First-principles data

At the r2SCAN+rVV10 shifted to the HSE06 gap level, KNaSrBr4 [No. 74] shows a refractive index at long wavelengths of 1.67, an electronic permittivity of 2.79, a refractive index at 589 nm of 1.70, a birefringence at long wavelengths of 0.018, a birefringence at 589 nm of 0.020 and a Abbe number of 36.

According to r2SCAN+rVV10 shifted to the HSE06 gap, PbVO3Cl [No. 62] has a refractive index at long wavelengths of 2.29, an electronic permittivity of 5.26, a refractive index at 589 nm of 2.39, a birefringence at long wavelengths of 0.106, a birefringence at 589 nm of 0.120 and a Abbe number of 16.

According to r2SCAN shifted to the HSE06 gap, CsH3As4O12 [No. 1] has a refractive index at long wavelengths of 1.67, an electronic permittivity of 2.79, a refractive index at 589 nm of 1.69, a birefringence at long wavelengths of 0.033, a birefringence at 589 nm of 0.032 and a Abbe number of 52.

At the r2SCAN+U shifted to the HSE06 gap level, MnCr2Ti3(PO4)6 [No. 1] shows a refractive index at long wavelengths of 1.86, an electronic permittivity of 3.46, a refractive index at 589 nm of 1.72, a birefringence at long wavelengths of 0.070, a birefringence at 589 nm of 0.332 and an onset of direct absorption at 1 per μm of 1.84 eV.

At the r2SCAN+rVV10 shifted to the HSE06 gap level, indium sesquiselenide (In2Se3) [No. 12] shows a refractive index at long wavelengths of 2.84, an electronic permittivity of 8.05, a refractive index at 589 nm of 3.29, a birefringence at long wavelengths of 0.261, a birefringence at 589 nm of 0.699 and an onset of direct absorption at 1 per μm of 1.08 eV. As measured, In2Se3 (phase not stated) has an electronic permittivity of 9.53.

According to r2SCAN shifted to the HSE06 gap, w-boron nitride [No. 186] has a refractive index at long wavelengths of 2.05, an electronic permittivity of 4.21, a refractive index at 589 nm of 2.07, a birefringence at long wavelengths of 0.031, a birefringence at 589 nm of 0.032 and a Abbe number of 92. When BN (hexagonal layered (hBN), P63/mmc) is measured, the size of the birefringence is 0.9 (single crystal, at 250 nm, optically negative, imaging spectroscopic ellipsometry). When BN (zincblende, F-43m) is measured, the refractive index is 2.117 (nominally at 540-590 nm) and the electronic permittivity is 4.46 (300 K).

According to r2SCAN shifted to the HSE06 gap, K3Sr2RhO6 [No. 12] has a refractive index at long wavelengths of 2.23, an electronic permittivity of 4.97, a refractive index at 589 nm of 1.79, a birefringence at long wavelengths of 0.331, a birefringence at 589 nm of 1.390 and an onset of direct absorption at 1 per μm of 1.71 eV.

At the r2SCAN shifted to the HSE06 gap level, Zr3PS3 [No. 214] shows a refractive index at long wavelengths of 6.68, an electronic permittivity of 44.6, a refractive index at 589 nm of 1.49, an onset of direct absorption at 1 per μm of 0.54 eV, a theoretical onset above band gap of 0.30 eV and an onset of direct absorption at 10 per μm of 0.57 eV.

At the r2SCAN+rVV10 shifted to the HSE06 gap level, Tl2In2TeSe3 [No. 42] shows a refractive index at long wavelengths of 3.04, an electronic permittivity of 9.23, a refractive index at 589 nm of 3.67, a birefringence at long wavelengths of 0.122, a birefringence at 589 nm of 0.122 and an onset of direct absorption at 1 per μm of 2.02 eV.

According to r2SCAN+rVV10 shifted to the HSE06 gap, C4H3KN2O4 [C2/c] has a refractive index at long wavelengths of 1.73, an electronic permittivity of 3.00, a refractive index at 589 nm of 1.78, a birefringence at long wavelengths of 0.409, a birefringence at 589 nm of 0.483 and a Abbe number of 19.

At the r2SCAN+U shifted to the HSE06 gap level, SrFeTi(PO4)3 [R3c] shows a refractive index at long wavelengths of 1.77, an electronic permittivity of 3.13, a refractive index at 589 nm of 1.81, a birefringence at long wavelengths of 0.029, a birefringence at 589 nm of 0.028 and a Abbe number of 24.

According to r2SCAN+rVV10 shifted to the HSE06 gap, FrTl4Cl5 [No. 71] has a refractive index at long wavelengths of 1.97, an electronic permittivity of 3.89, a refractive index at 589 nm of 2.04, a birefringence at long wavelengths of 0.021, a birefringence at 589 nm of 0.022 and a Abbe number of 18.